Simulation summary

Within AM05+SOC, TiBiS2 (P-6m2, No. 187) is found to have a magnetic moment of 0.12 μB/atom.
Within PBEsol, NiRe2O8 (P-3m1, No. 164) ((0001)-plane biaxial strain: +2%) is found to have a magnetic moment of 0.18 μB/atom.
Within PBEsol, NbFeNiGa (I-4m2, No. 119) is found to have a magnetic moment of 0.40 μB/atom.
Within r2SCAN+D3(BJ), PtNO2F6 (Cmmm, No. 65) (at 1.5 GPa) is found to have a magnetic moment of 0.10 μB/atom.
orthorhombic CuGeO3 ((001)-plane biaxial strain: -1%) was studied in HSE03 (remark: not the ground state), where its magnetic moment equals 0.20 μB/atom.
CoPtF6 (R-3, No. 148) (+1.6% biaxial strain parallel to (10-10), zero out-of-plane strain) was studied in PBEsol, where its magnetic moment equals 0.38 μB/atom.
Within TM, VNi5 (P4/mmm, No. 123) is found to have a magnetic moment of 0.41 μB/atom.
Within LDA, MnNiPdSe6 (P312, No. 149) (remark: not the ground state) is found to have a magnetic moment of 0.30 μB/atom.
Within SCAN+rVV10, CrC4 (P4/mnc, No. 128) is found to have a magnetic moment of 0.54 μB/atom.
Within LDA+U, infinite-layer LaNiO2 ((001)-plane biaxial strain: -2.4%) is found to have a magnetic moment of 0.21 μB/atom.
Within LDA, Mn2As (P4/nmm, No. 129) is found to have a magnetic moment of 1.91 μB/atom.
Within AM05, Mn5SbAs4 (Immm, No. 71) is found to have a magnetic moment of 1.89 μB/atom.
Within r²SCAN, Fe2Co2Ni3Pt (Fmmm, No. 69) is found to have a magnetic moment of 1.49 μB/atom.
BaIrPdO6 (P312) was studied in HSE06, where its magnetic moment equals 0.33 μB/atom.
TiMn2Ga (Fm-3m) (+2.4% biaxial strain in the (001) plane) was studied in PBEsol (remark: doubtful), where its magnetic moment equals 0.73 μB/atom.
LiFeTi2O6 (R3, No. 146) was studied in r2SCAN+rVV10 (remark: not the ground state), where its magnetic moment equals 0.50 μB/atom.
Cr2GaC (C2/m) was studied in PBEsol, where its magnetic moment equals 0.38 μB/atom.
V3Fe5 (R32, No. 155) was studied in r²SCAN (remark: doubtful), where its magnetic moment equals 0.80 μB/atom.
Fe2Ga2Ge (C2/m) was studied in PBEsol (remark: not the ground state), where its magnetic moment equals 0.51 μB/atom.
Within LDA, SrRuTeO6 (P312) (-2.4% uniaxial strain along [0001], other dimensions held) is found to have a magnetic moment of 0.22 μB/atom.
Within HSE06, MnAl (Pm-3m) (-0.8% biaxial strain in the (110) plane) is found to have a magnetic moment of 1.84 μB/atom.
Within PBEsol, TaNi2Cu (I4/mmm, No. 139) (lattice parameters set to HfNi2Cu values) is found to have a magnetic moment of 0.00 μB/atom.
Within LDA, Ir2NiAg2 (R-3m) is found to have a magnetic moment of 0.03 μB/atom.
MnC2 (P6/mmm, No. 191) (lattice parameters set to MnB2 values) was studied in r2SCAN+rVV10, where its magnetic moment equals 0.00 μB/atom.
BiFeB2O6 (R-3, No. 148) was studied in PBEsol+U (remark: not the ground state), where its magnetic moment equals 0.50 μB/atom.
Within OFR2, MnFePt4Ni4 (P2/m, No. 10) (remark: not the ground state) is found to have a magnetic moment of 1.00 μB/atom.
CrLi8 (I4/mmm, No. 139) was studied in r²SCAN, where its magnetic moment equals 0.54 μB/atom.
Within PBEsol+SOC, CrMn2Ni (Fm-3m, No. 225) ((001)-plane biaxial strain: +2.4%) (remark: doubtful) is found to have a magnetic moment of 1.03 μB/atom.
Within LDA, CePdP (P63/mmc, No. 194) is found to have a magnetic moment of 0.27 μB/atom.
ilmenite NiTiO3 (uniaxially strained by -1.5% along [0001], zero transverse strain) was studied in rVV10+U+SOC (remark: not the ground state), where its magnetic moment equals 0.40 μB/atom. In experiments on unstrained NiTiO3 (R-3), the saturation moment per atom is 0.446 μB (in a saturating field, 1.5 K, pulsed-field magnetisation).
Within MS1, ScCo2Sn (Fm-3m) (+3% biaxial strain in the (001) plane) is found to have a magnetic moment of 0.47 μB/atom. Experimentally, unstrained ScCo2Sn (Fm-3m) has a saturation moment per atom of 0.255 μB (at 4.2 or 5 K).
Cd2Mn3SSe4 (R3m, No. 160) (lattice parameters set to Cd2Zn3SSe4 values) was studied in HSE06, where its magnetic moment equals 1.50 μB/atom.